SrFe2HfO6 (P4/mmm) by TPSS (remark: doubtful: it includes the strain energy of another functional's geometry) → E_form -2.00 eV/atom
Ta2O5 (C2/m) by GGA-PBE (remark: doubtful: it includes the strain energy of another functional's geometry) → E_form -2.80 eV/atom; vs experiment: Ta2O5 (phase not stated): formation enthalpy = -2060 kJ/mol
Ag2AuSn (F-43m) by optB88-vdW (remark: doubtful: it includes the strain energy of another functional's geometry) → E_form 0.01 eV/atom
MnP-type RhGe by MACE-MPA-0 (machine-learned potential) → E_form -0.57 eV/atom; vs experiment: formation enthalpy = -110 kJ/mol (by direct synthesis calorimetry)
AlB12C2 (R-3m) by GGA-PBEsol → E_form -0.04 eV/atom
In3P2As (I-4m2) by vdW-DF2 → E_form -0.22 eV/atom
CoFe (R-3m), input structure in space group R-3m by PET-OMat-S (machine-learned potential) → E_form 0.07 eV/atom
Ta3CB2 (Amm2) by r²SCAN → E_form -0.40 eV/atom
spinel MnGa2O4 by GGA-PBEsol → E_form -1.79 eV/atom
LuTeF (R-3m) by GGA-PBEsol → E_form -2.43 eV/atom
RbLiNb2O6 (R3) by GGA-PBEsol (remark: doubtful: it includes the strain energy of another functional's geometry) → E_form -2.58 eV/atom
PbGe3 (P-4m2) by DFT-LDA → E_form 0.15 eV/atom